DFT results

DFT-PBE predicts that Li₉Ge₄ (P6₃/mmc, No. 194) (-2.4% strain applied along the [0001] axis) has a lattice parameter a of 4.472 Å, a cell parameter along the c axis of 23.22 Å, a density of 2.915 g/cm^3, an average nearest-neighbour interatomic distance of 2.559 Å, a d_min(Ge–first shell) of 2.390 Å and a d_max from Ge to its first coordination shell of 3.126 Å. Experimentally, unstrained Li9Ge4 (Cmcm) has a density of 2.62 g/cm³ (directly measured, not X-ray density).
DFT-PBE predicts that Hg4SeTe3 (P-43m) (-1.2% uniaxial strain along [111]) has a lattice parameter a of 6.552 Å, a density of 7.465 g/cm^3, an average nearest-neighbour interatomic distance of 2.792 Å, a d_min(Se–first shell) of 2.750 Å, a d_max from Se to its first coordination shell of 2.765 Å and a mean transverse strain ε_trans of 0.363 %.
DFT-PBEsol gives MoTaTi₂Si₄ (Pmm2, No. 25) a lattice parameter a of 2.996 Å, a b lattice parameter of 8.065 Å, a cell parameter along the c axis of 4.882 Å, a density of 6.826 g/cm^3 and an average nearest-neighbour interatomic distance of 2.595 Å.
DFT-PBEsol gives Al₃GaSb₄ (Pmm2, No. 25) (P = 2 GPa) a lattice parameter a of 4.155 Å, a b lattice parameter of 5.650 Å, a cell parameter along the c axis of 8.932 Å, a density of 5.051 g/cm^3, an average nearest-neighbour interatomic distance of 2.690 Å and a d_min(Al–first shell) of 2.688 Å.
DFT-PBE gives PtNi3Si4 (Cmc21) (-0.8% uniaxial strain along [010]) a lattice parameter a of 6.846 Å, a b lattice parameter of 11.44 Å, a cell parameter along the c axis of 5.322 Å, a density of 7.707 g/cm^3, an average nearest-neighbour interatomic distance of 2.322 Å and a d_min(Ni–first shell) of 2.304 Å.
DFT-PBEsol predicts that Co₂NCl (P-4m2, No. 115) has a lattice parameter a of 2.945 Å, a cell parameter along the c axis of 5.613 Å, a density of 5.707 g/cm^3 and an average nearest-neighbour interatomic distance of 1.917 Å.
DFT-PBEsol predicts that karrooite (MgTi2O5) (Cmcm) (at 9 GPa) has a lattice parameter a of 3.684 Å, a b lattice parameter of 9.549 Å, a cell parameter along the c axis of 9.778 Å, a density of 3.863 g/cm^3, an average nearest-neighbour interatomic distance of 1.862 Å and a d_min(O–first shell) of 1.787 Å. In the lab, MgTi2O5 (Cmcm) shows a = 3.739, b = 9.719, c = 10.016 Å (powder XRD, on the paper's own axes). In the lab, MgTi2O5 (Cmcm) at ambient pressure shows a density of 3.58 g/cm³.
DFT-PBE gives GeBi₂Te₄ (I-4m2, No. 119) a lattice parameter a of 6.231 Å, a cell parameter along the c axis of 12.27 Å, a density of 6.978 g/cm^3 and an average nearest-neighbour interatomic distance of 3.056 Å. In the lab, GeBi2Te4 (hexagonal, R-3m) shows a density of 7.54 g/cm³ (experimental density).
DFT-PBEsol predicts that V₂ErYO₈ (I-4, No. 82) (ε_biax = -1.5% in the (001) plane) has a lattice parameter a of 4.930 Å, a cell parameter along the c axis of 11.23 Å, a density of 5.912 g/cm^3, an average nearest-neighbour interatomic distance of 1.818 Å, a d_min(Er–first shell) of 2.299 Å and a d_max from Er to its first coordination shell of 2.356 Å.
DFT-PBEsol predicts that Rb₄PCl (P-6m2, No. 187) has a lattice parameter a of 5.685 Å, a cell parameter along the c axis of 7.489 Å, a density of 3.235 g/cm^3, an average nearest-neighbour interatomic distance of 3.334 Å, a d_min(P–first shell) of 3.282 Å and a d_max from P to its first coordination shell of 3.744 Å.
DFT-PBE gives Co₄GeSi₃ (P2₁, No. 4) (P = 7.5 GPa) a lattice parameter a of 6.249 Å, a b lattice parameter of 4.432 Å, a cell parameter along the c axis of 6.285 Å, a density of 7.491 g/cm^3, an average nearest-neighbour interatomic distance of 2.312 Å and a d_min(Co–first shell) of 2.293 Å.
PBE+U predicts that VLiAs₂O₇ (P2₁, No. 4) has a lattice parameter a of 5.092 Å, a b lattice parameter of 8.447 Å, a cell parameter along the c axis of 7.443 Å and a β angle of the conventional unit cell of 109.2 °.
DFT-PBEsol predicts that BaMg2Pb2 (P4/nmm) (-0.75% biaxial strain in the (001) plane) has a lattice parameter a of 4.898 Å, a cell parameter along the c axis of 12.29 Å, a density of 6.762 g/cm^3, an average nearest-neighbour interatomic distance of 3.057 Å, a d_min(Ba–first shell) of 3.732 Å and a d_max from Ba to its first coordination shell of 3.944 Å. In the lab, unstrained BaMg2Pb2 (CaBe2Ge2 type, P4/nmm) shows a density of 6.5 g/cm³ (measured density). In the lab, unstrained BaMg2Pb2 (P4/nmm) shows a = 5, c = 12.11 Å (diffraction).
DFT-PBEsol gives GeSiO₄ (Cmmm, No. 65) (-1.6% strain applied along the [100] axis) a lattice parameter a of 5.965 Å, a b lattice parameter of 6.120 Å, a cell parameter along the c axis of 2.801 Å, a density of 5.349 g/cm^3, an average nearest-neighbour interatomic distance of 1.795 Å and a d_min(Si–first shell) of 1.768 Å.
DFT (r2SCAN) predicts that Mg4Zn3O7 (R-3m) has a lattice parameter a of 2.992 Å, a cell parameter along the c axis of 51.34 Å, a density of 5.075 g/cm^3, an average nearest-neighbour interatomic distance of 2.111 Å, a d_min(Zn–first shell) of 2.129 Å and a d_max from Zn to its first coordination shell of 2.139 Å.
DFT-PBEsol gives LiRbF₂ (C2/c, No. 15) (+0.8% strain applied along the [100] axis) a lattice parameter a of 5.833 Å, a b lattice parameter of 11.09 Å, a cell parameter along the c axis of 7.762 Å, a density of 3.471 g/cm^3, an average nearest-neighbour interatomic distance of 2.074 Å and a d_min(Li–first shell) of 1.810 Å. When LiRbF2 (C2/c) is measured, a = 5.83, b = 11.16, c = 7.86 Å (diffraction, on the paper's own axes).
DFT-PBE gives Ti₄O₅ (I4/m, No. 87) a lattice parameter a of 6.636 Å, a cell parameter along the c axis of 4.173 Å, a density of 4.906 g/cm^3, an average nearest-neighbour interatomic distance of 2.046 Å, a d_min(Ti–first shell) of 2.014 Å and a d_max from Ti to its first coordination shell of 2.143 Å. Experimentally, Ti4O5 (I4/m) has a = 6.594 Å (ordered tetragonal superstructure, long annealed at 700 and 400 C).
PBE+D3(BJ) predicts that Sn3S4Se2 (P-3m1) (P-3m1 order with 17% unlike pairs) has a lattice parameter a of 3.721 Å, a cell parameter along the c axis of 17.58 Å, a density of 5.061 g/cm^3 and an average nearest-neighbour interatomic distance of 2.629 Å.
DFT-PBEsol predicts that AlScYN₃ (Amm2, No. 38) has a lattice parameter a of 4.512 Å, a b lattice parameter of 4.540 Å, a cell parameter along the c axis of 13.81 Å, a density of 4.761 g/cm^3 and an average nearest-neighbour interatomic distance of 2.128 Å.
DFT-PBEsol gives CuCo2CrO4 (C2/m) a lattice parameter a of 11.48 Å, a b lattice parameter of 2.848 Å, a cell parameter along the c axis of 4.919 Å, a density of 6.207 g/cm^3, an average nearest-neighbour interatomic distance of 1.882 Å and a β angle of the conventional unit cell of 98.25 °.
DFT-PBE predicts that Mn₇Lu₄Ge₆ (Im-3m, No. 229) has a lattice parameter a of 8.266 Å.
DFT-PBE predicts that Nb₃N₂ (R-3m, No. 166) (ε_biax = +1% in the (0001) plane) has a lattice parameter a of 3.145 Å, a cell parameter along the c axis of 22.25 Å, a density of 8.014 g/cm^3, an average nearest-neighbour interatomic distance of 2.182 Å, a d_min(Nb–first shell) of 2.171 Å and a d_max from Nb to its first coordination shell of 2.226 Å.
DFT-PBEsol gives AuPd₆Mg (P4/mmm, No. 123) (ε_biax = +1.5% in the (110) plane) a lattice parameter a of 3.913 Å, a cell parameter along the c axis of 7.965 Å, a density of 11.71 g/cm^3, an average nearest-neighbour interatomic distance of 2.727 Å, a d_min(Pd–first shell) of 2.727 Å and a d_max from Pd to its first coordination shell of 2.805 Å.
DFT-PBE predicts that Ga₂BeO₄ (P2₁/m, No. 11) has a lattice parameter a of 7.838 Å, a b lattice parameter of 3.041 Å, a cell parameter along the c axis of 7.846 Å, a density of 4.332 g/cm^3, an average nearest-neighbour interatomic distance of 1.749 Å and a β angle of the conventional unit cell of 119.4 °.